Task: estimate the Boltzmann equation in the hybrid HSE06 result for CaGeMgO4 olivine.
Answer: relative coherence contribution to the lattice thermal conductivity at 300 K (BTE, HSE06) 6.36 %, max/min LTC anisotropy at 300 K (DFT-HSE06 + BTE) 1.54, min. principal κ_L (300 K, BTE, HSE06) 4.53 W/m·K, average phonon linewidth as a percentage of frequency at 300 K from a BTE calculation at the HSE06 level 1.84 % and orientation-averaged phonon thermal conductivity at 300 K calculated with the HSE06 hybrid functional 6.01 W/m·K

Task: estimate the Boltzmann equation in the hybrid HSE06 result for SmB3O6 in C2/c.
Answer: relative coherence contribution to the lattice thermal conductivity at 300 K (BTE, HSE06) 11.97 %, max/min LTC anisotropy at 300 K (DFT-HSE06 + BTE) 3.66, min. principal κ_L (300 K, BTE, HSE06) 2.02 W/m·K, HSE06 average phonon linewidth-to-frequency ratio at 300 K 2.4 % and orientation-averaged phonon thermal conductivity at 300 K calculated with the HSE06 hybrid functional 3.92 W/m·K

Q: What does Boltzmann equation in the hybrid HSE06 give for B4O8Th in C2/c, monoclinic?
A: The relative coherence contribution to the lattice thermal conductivity at 300 K (BTE, HSE06) is 4.14 %, the max/min LTC anisotropy at 300 K (DFT-HSE06 + BTE) is 1.22, the min. principal κ_L (300 K, BTE, HSE06) is 10.11 W/m·K, the average phonon linewidth as a percentage of frequency at 300 K from a BTE calculation at the HSE06 level is 0.77 % and the orientation-averaged phonon thermal conductivity at 300 K calculated with the HSE06 hybrid functional is 11.1 W/m·K.

Q: What does Boltzmann equation in the hybrid HSE06 give for AlCuS4Zn2 in I-42m, tetragonal?
A: The relative coherence contribution to the lattice thermal conductivity at 300 K (BTE, HSE06) is 1.24 %, the max/min LTC anisotropy at 300 K (DFT-HSE06 + BTE) is 1.06, the min. principal κ_L (300 K, BTE, HSE06) is 10.86 W/m·K, the HSE06 average phonon linewidth-to-frequency ratio at 300 K is 2.6 % and the HSE06-BTE ⟨κ_l⟩ at 300 K is 11.08 W/m·K.

Task: estimate the Boltzmann equation in the hybrid HSE06 result for SrCu2O2 in I41/amd.
Answer: relative coherence contribution to the lattice thermal conductivity at 300 K (BTE, HSE06) 15.48 %, max/min LTC anisotropy at 300 K (DFT-HSE06 + BTE) 1.11, κ_L along the lowest-κ_L direction (HSE06, 300 K) 2.20 W/m·K, average phonon linewidth as a percentage of frequency at 300 K from a BTE calculation at the HSE06 level 7.50 % and HSE06-BTE ⟨κ_l⟩ at 300 K 2.28 W/m·K

Q: What does Boltzmann equation in the hybrid HSE06 give for As4BeGe2Zn in I-42m, tetragonal?
A: The relative coherence contribution to the lattice thermal conductivity at 300 K (BTE, HSE06) is 0.00 %, the max/min LTC anisotropy at 300 K (DFT-HSE06 + BTE) is 1.32, the min. principal κ_L (300 K, BTE, HSE06) is 24.58 W/m·K, the average phonon linewidth as a percentage of frequency at 300 K from a BTE calculation at the HSE06 level is 0.40 % and the orientation-averaged phonon thermal conductivity at 300 K calculated with the HSE06 hybrid functional is 29.79 W/m·K.

Q: What does Boltzmann equation in the hybrid HSE06 give for w-aluminum nitride?
A: The relative coherence contribution to the lattice thermal conductivity at 300 K (BTE, HSE06) is 0.03 %, the max/min LTC anisotropy at 300 K (DFT-HSE06 + BTE) is 1.12, the min. principal κ_L (300 K, BTE, HSE06) is 314.64 W/m·K, the average phonon linewidth as a percentage of frequency at 300 K from a BTE calculation at the HSE06 level is 0.19 %, the HSE06-BTE ⟨κ_l⟩ at 300 K is 338.98 W/m·K and the HSE06 mean lattice thermal conductivity κ_lat at 300 K including boundary scattering in 20 nm grains is 36.66 W/m·K.
When it is measured, the thermal conductivity is 260 W/(m K) (wurtzite).

Task: estimate the Boltzmann equation in the hybrid HSE06 result for orthorhombic perovskite calcium zirconate.
Answer: relative coherence contribution to the lattice thermal conductivity at 300 K (BTE, HSE06) 15.51 %, max/min LTC anisotropy at 300 K (DFT-HSE06 + BTE) 1.17, min. principal κ_L (300 K, BTE, HSE06) 3.93 W/m·K, average phonon linewidth as a percentage of frequency at 300 K from a BTE calculation at the HSE06 level 2.86 %, HSE06-BTE ⟨κ_l⟩ at 300 K 4.35 W/m·K and HSE06 mean lattice thermal conductivity κ_lat at 300 K including boundary scattering in 20 nm grains 2.51 W/m·K
As measured, CaZrO3 (Pnma) has a thermal conductivity of 4.6 W/(m K) (commercial dielectric ceramic grade).

Q: What does Boltzmann equation in the hybrid HSE06 give for Ag2CdGeTe4 in I-42m, tetragonal?
A: The relative coherence contribution to the lattice thermal conductivity at 300 K (BTE, HSE06) is 6.69 %, the max/min LTC anisotropy at 300 K (DFT-HSE06 + BTE) is 1.27, the min. principal κ_L (300 K, BTE, HSE06) is 1.13 W/m·K, the average phonon linewidth as a percentage of frequency at 300 K from a BTE calculation at the HSE06 level is 4.59 % and the orientation-averaged phonon thermal conductivity at 300 K calculated with the HSE06 hybrid functional is 1.3 W/m·K.

Q: What does Boltzmann equation in the hybrid HSE06 give for Al6Ge5 in R-3c, rhombohedral?
A: The relative coherence contribution to the lattice thermal conductivity at 300 K (BTE, HSE06) is 4.33 %, the max/min LTC anisotropy at 300 K (DFT-HSE06 + BTE) is 1.16, the min. principal κ_L (300 K, BTE, HSE06) is 6.07 W/m·K, the average phonon linewidth as a percentage of frequency at 300 K from a BTE calculation at the HSE06 level is 1.97 % and the orientation-averaged phonon thermal conductivity at 300 K calculated with the HSE06 hybrid functional is 6.39 W/m·K.

Task: estimate the Boltzmann equation in the hybrid HSE06 result for La3AlO6 in Cmc21.
Answer: relative coherence contribution to the lattice thermal conductivity at 300 K (BTE, HSE06) 14.85 %, max/min LTC anisotropy at 300 K (DFT-HSE06 + BTE) 2.02, min. principal κ_L (300 K, BTE, HSE06) 1.87 W/m·K, HSE06 average phonon linewidth-to-frequency ratio at 300 K 2.8 % and HSE06-BTE ⟨κ_l⟩ at 300 K 2.73 W/m·K

Q: What does Boltzmann equation in the hybrid HSE06 give for Gd2S3-type Sc2O3 in Pnma?
A: The relative coherence contribution to the lattice thermal conductivity at 300 K (BTE, HSE06) is 12.58 %, the max/min LTC anisotropy at 300 K (DFT-HSE06 + BTE) is 2.20, the κ_L along the lowest-κ_L direction (HSE06, 300 K) is 4.49 W/m·K, the average phonon linewidth as a percentage of frequency at 300 K from a BTE calculation at the HSE06 level is 2.38 % and the HSE06-BTE ⟨κ_l⟩ at 300 K is 6.32 W/m·K.
Experimentally, Sc2O3 (Ia-3) has a thermal conductivity of 17 W/(m K) (polycrystal, 300 K).

Task: estimate the Boltzmann equation in the hybrid HSE06 result for Ga2SnTe in I-42d.
Answer: relative coherence contribution to the lattice thermal conductivity at 300 K (BTE, HSE06) 1.53 %, max/min LTC anisotropy at 300 K (DFT-HSE06 + BTE) 1.14, κ_L along the lowest-κ_L direction (HSE06, 300 K) 7.70 W/m·K, average phonon linewidth as a percentage of frequency at 300 K from a BTE calculation at the HSE06 level 1.23 % and HSE06-BTE ⟨κ_l⟩ at 300 K 8.37 W/m·K

Task: estimate the Boltzmann equation in the hybrid HSE06 result for Sr4ZrO6 in R-3c.
Answer: relative coherence contribution to the lattice thermal conductivity at 300 K (BTE, HSE06) 21.06 %, κ_L,max/κ_L,min (HSE06, 300 K) 1.77, κ_L along the lowest-κ_L direction (HSE06, 300 K) 2.04 W/m·K, HSE06 average phonon linewidth-to-frequency ratio at 300 K 3.3 % and HSE06-BTE ⟨κ_l⟩ at 300 K 2.57 W/m·K

Q: What does Boltzmann equation in the hybrid HSE06 give for Ag2CdO4 in I4_1/amd, tetragonal?
A: The relative coherence contribution to the lattice thermal conductivity at 300 K (BTE, HSE06) is 3.78 %, the max/min LTC anisotropy at 300 K (DFT-HSE06 + BTE) is 8.97, the min. principal κ_L (300 K, BTE, HSE06) is 2.52 W/m·K, the average phonon linewidth as a percentage of frequency at 300 K from a BTE calculation at the HSE06 level is 1.65 % and the orientation-averaged phonon thermal conductivity at 300 K calculated with the HSE06 hybrid functional is 15.9 W/m·K.

Task: estimate the Boltzmann equation in the hybrid HSE06 result for SrTa2O6 in Pbcn.
Answer: relative coherence contribution to the lattice thermal conductivity at 300 K (BTE, HSE06) 12.01 %, max/min LTC anisotropy at 300 K (DFT-HSE06 + BTE) 2.18, κ_L along the lowest-κ_L direction (HSE06, 300 K) 2.36 W/m·K, average phonon linewidth as a percentage of frequency at 300 K from a BTE calculation at the HSE06 level 1.93 % and HSE06-BTE ⟨κ_l⟩ at 300 K 3.39 W/m·K